DFT results

rVV10 gives C₄H₈N₂O₃ (P2₁) (at 1 GPa) a me* of 3.40 m0. r2SCAN gives MgCd₂Hg₂Te₅ (magnesium cadmium mercury telluride) (Cm) an a of 15.34 Å, a b of 4.641 Å, a unit cell dimension c of 11.33 Å, a density ρ of 6.099 g/cm^3, a mean distance to the closest neighbouring atom of 2.823 Å and a conventional-cell β of 119.6 °. r²SCAN+rVV10 predicts that CdPtF₆ (cadmium platinum fluoride) (P3̄1c) (remark: doubtful: it includes the strain energy of another functional's geometry) has an E_f of -1.9 eV/atom. EAM (force field) gives hexagonal Mg₂Ni (remark: doubtful: it relaxed to a cell whose proportions differ from the given one's by over 8%) an atomic volume of 19 Å3/atom. As measured, Mg2Ni (P6222) has a volume of 17.25 Å³/atom (diffraction). mBEEF gives Ba1 Bi1 S1 Se1 (R3m) (on the lattice of CaBiSeS) a DOS near EF (about ±0.2 eV) of 0.458 states/eV per atom and an average Fermi velocity of 4.767 10⁵ m/s. MACE-MPA-0 (machine-learned potential) predicts that MgV₅O₁₂ (magnesium vanadium oxide) (C2) (-1% uniaxial strain along [100]) has an E(ε) − E(0) of 0.239 meV/atom and a stress along the uniaxial loading direction (positive for tension) of -0.524 GPa. PBEsol gives Ba₂TaO₄ (barium tantalum oxide) (I4/mmm) an atomic volume of 16 Å3/atom. PBEsol+SOC predicts that the Mn-Ir-Co-Sn compound MnIrCoSn (F4̄3m) has a DOS near EF (about ±0.2 eV) of 0.299 states/eV per atom, a highest spin magnetic moment among all atomic sites of 3.432 μ_B and a maximum absolute m_orb over all atomic sites of 0.053 μ_B.